Computed values

When BN (F-43m) is measured, the volume is 5.91 Å³/atom (diffraction). Within r2SCAN+D4, boron nitride (BN) (Fmm2) is found to have a V/N of 9 Å3/atom.
Within r2SCAN, PtIn intermetallic (P6_3/mmc) is found to have an E_form of -0.6 eV/atom.
Within r2SCAN+rVV10, double perovskite Cs2CuSbCl6 is found to have an E_form of -1.6 eV/atom.
terbium iridium boride (TbIr2B2) (Fddd) was studied in r2SCAN, where its V/N equals 15 Å3/atom.
Sc2Ru intermetallic (I4/mcm) was studied in PBE, where its V/N equals 20 Å3/atom.
Er5Pt3 intermetallic (P6_3/mcm) (compare: mixture) was studied in PBEsol (remark: 4f levels left out), where its V_0 (PBEsol) equals 22.12 Å3/atom and its PBEsol formation energy equals -1.023 eV/atom.
magnesium scandium selenide spinel was studied in r2SCAN, where its E_form equals -1.8 eV/atom.
Within r2SCAN+rVV10, tetragonal yttrium oxide chloride is found to have a ρ of 4.66 g/cm^3 and a crystal binding energy relative to isolated atoms of 6.34 eV/atom.
Within r2SCAN-D4, SiGeO4 in the Theta-1 (TON) structure with 2 CF2 groups at bridging sites is found to have a BE of H2O of 42.3 kJ mol⁻¹ and a ρ of 2.68 g/cm^3.
An O dopant on a F site in cesium mercury fluoride (Cs2HgF4) (I4/mmm) was studied in the study of a defect (r2SCAN, against HSE06's band edges), where its classical capture barrier height in the configuration coordinate diagram equals 0.14 eV and its peak emission energy E_em equals 0.80 eV.
Within r2SCAN, the (0001) surface plane of Pt2InSn2 intermetallic (P6_3/mmc) is found to have an adsorption energy E_ads of C at the r2SCAN level of 4.81 eV, a r2SCAN E_ad(CH3) of 0.83 eV and an atomic carbon adsorption energy minus CH3 adsorption energy from the r²SCAN meta-GGA of 3.98 eV.
Within r2SCAN, potassium metazirconate (K2ZrO3) (P6_3/mcm) is found to have an E_form of -2.7 eV/atom.